DFT results

Calculations on monoclinic BiBrLa4O4 [#12] with r2SCAN+rVV10 yield a volumetric mass density of 6.79 g/cm^3 and a cohesive energy (E_coh) of 6.41 eV/atom.
Calculations on orthorhombic Br3KMg [#62] with DD-RSH-CAM with spin-orbit coupling yield a calculated band gap of 6.30 eV.
Calculations on orthorhombic K2O2 (dipotassium peroxide) [#64] with r2SCAN+rVV10 yield a net magnetic moment μ of 0.00 μ_B/atom.
Calculations on hexagonal CsLaO2 [#194] with HSE06 yield a ΔEf of -2.61 eV/atom.
With r2SCAN, we obtain for CsBO2 [R-3c] a volumetric mass density of 3.86 g/cm^3, a decomposition energy (negative if stable) of -54 meV atom⁻¹ and a cohesive energy (E_coh) of 5.57 eV/atom. Measurements on CsBO2 (cubic) find a density of 3.7 g/cm³ (approximate).
Calculations on MnVO3 [P-1] with r2SCAN+rVV10 yield a volumetric mass density of 4.98 g/cm^3, a decomposition energy (negative if stable) of -5 meV atom⁻¹ and a cohesive energy (E_coh) of 5.84 eV/atom.
With PBE, we obtain for tetragonal EuO6Ta2 [#123] an average volume per atom of 14.0 Å³/atom. In the lab, EuO6Ta2 (Pmmm) shows a volume of 13.02 Å³/atom (diffraction).
Calculations on tetragonal LiPO2F2 (lithium phosphorodifluoridate) [#113] with rev-vdW-DF2 yield a volumetric mass density of 2.27 g/cm^3 and a decomposition energy (negative if stable) of 631 meV atom⁻¹.
Calculations on orthorhombic AgMgO6Pt2 [#65] with r2SCAN yield a volumetric mass density of 8.92 g/cm^3, a decomposition energy (negative if stable) of 40 meV atom⁻¹ and a cohesive energy (E_coh) of 4.29 eV/atom.
Calculations on monoclinic BCoLiO3 [#9] with r2SCAN yield a volumetric mass density of 3.36 g/cm^3, a decomposition energy (negative if stable) of 46 meV atom⁻¹ and a cohesive energy (E_coh) of 5.56 eV/atom.
Calculations on olivine ferric orthophosphate [#62] with r2SCAN+U yield a volumetric mass density of 3.64 g/cm^3 and a decomposition energy (negative if stable) of -23 meV atom⁻¹. As measured, it has a density of 3.75 g/cm³ (η, crystal structure).
With PBE, we obtain for cubic GeLiMnNi [#216] a net magnetic moment μ of 0.00 μ_B/atom.
With r2SCAN+U, we obtain for rutile CrO2 [P42/mnm] a bulk elastic modulus of 244 GPa. Measurements on it find a bulk modulus of 235 GPa (powder, high-pressure X-ray diffraction).
With r2SCAN, we obtain for orthorhombic CdO3Pb [#62] a net magnetic moment μ of 0.00 μ_B/atom.
Calculations on DyAlO3 [Pnma] with PBE yield a ΔEf of -3.30 eV/atom. When it is measured, the formation enthalpy is -1794.6 kJ/mol (perovskite, 298 K).
Calculations on monoclinic CuFe7O12 [#5] with r2SCAN+U yield an average volume per atom of 10.8 Å³/atom.